Calculated properties

WC gives AuPAs [P2₁3] a volume of 19.1 Å³/atom. PBEsol predicts that SiPtGe [Pnma] has a volume of 17.2 Å³/atom. r2SCAN gives Hf2Ni3CuGa2 [P3m1] (+0.75% uniaxial strain along [0001]) a volume of 14.3 Å³/atom. r2SCAN predicts that AlSnMg₆ [P4/mmm] (+1% biaxial strain in the (100) plane) has a volume of 21.6 Å³/atom. PET-OMAD-S (machine-learned potential) predicts that Al₅W [R32] (+1% biaxial strain in the (10-10) plane) has a volume of 15.4 Å³/atom. PBEsol predicts that PbSn₂Te₃ [C2/c] has a volume of 31.7 Å³/atom. r²SCAN+rVV10 predicts that SnMoTe₄ [Cmc2₁] has a volume of 29.5 Å³/atom. HSE06 predicts that Ag2CdGeS3Te [Cm] has a volume of 25.2 Å³/atom. r2SCAN gives Au₈Pd₃ [C2/m] a volume of 16.8 Å³/atom. r²SCAN+D3(BJ)-ATM predicts that AlAu₄Ag₄ [Cm] (+2% biaxial strain in the (001) plane) has a volume of 17.1 Å³/atom. r2SCAN gives ordered Hf₀.₅Ti₀.₅Pd₂ [P4/mmm] a volume of 16.0 Å³/atom. rMS-RPBEl gives NiPt₂Fe [P4/mmm] (-0.75% biaxial strain in the (001) plane) a volume of 13.3 Å³/atom. r2SCAN predicts that CoTi₃Hf₃SeS [P-6] (+1.6% biaxial strain in the (0001) plane) has a volume of 16.6 Å³/atom. PET-OMAD-S (machine-learned potential) predicts that K2MgCoH6 [P-3m1] (at 2.5 GPa) has a volume of 12.5 Å³/atom. PET-OMat-S (machine-learned potential) gives Ti₅Cu₆W [Cmmm] a volume of 14.4 Å³/atom. r2SCAN predicts that cobalt [Fm-3m] (spins parallel) has a volume of 10.9 Å³/atom. In experiments on Co (Fm-3m), the volume is 11.17 Å³/atom (diffraction). rev-vdW-DF2 predicts that monoclinic niobium ditelluride has a volume of 26.4 Å³/atom. Experimentally, it has a volume of 26.20 Å³/atom (diffraction). PET-OMat-S (machine-learned potential) predicts that K5CuP2 [R-3m] has a volume of 29.8 Å³/atom. r²SCAN+D3(BJ) gives BiGaSe2Te [R3m] (at 8 GPa) a volume of 23.3 Å³/atom. r2SCAN predicts that CoErC [P4₂/mmc] (+1.6% uniaxial strain along [100]) (remark: doubtful: the cells may be in different spin or electronic states, so their differences needn't come from the stated change) has a volume of 14.8 Å³/atom. HSE06 gives BaMg2O3 [Immm] a volume of 13.2 Å³/atom. PET-OMat-S (machine-learned potential) gives SnNiRhLaSb [P4/nmm] (-1% biaxial strain in the (100) plane) a volume of 20.7 Å³/atom. r²SCAN+rVV10 gives SnPbSeTe [P4/nmm] (-1.5% biaxial strain in the (001) plane) a volume of 29.5 Å³/atom. MACE-MPA-0 (machine-learned potential) gives RbVBr3 [P63/mmc] (+1.5% uniaxial strain along [1-100]) a volume of 33.1 Å³/atom. In experiments on unstrained RbVBr3 (P63/mmc), the volume is 29.85 Å³/atom (diffraction).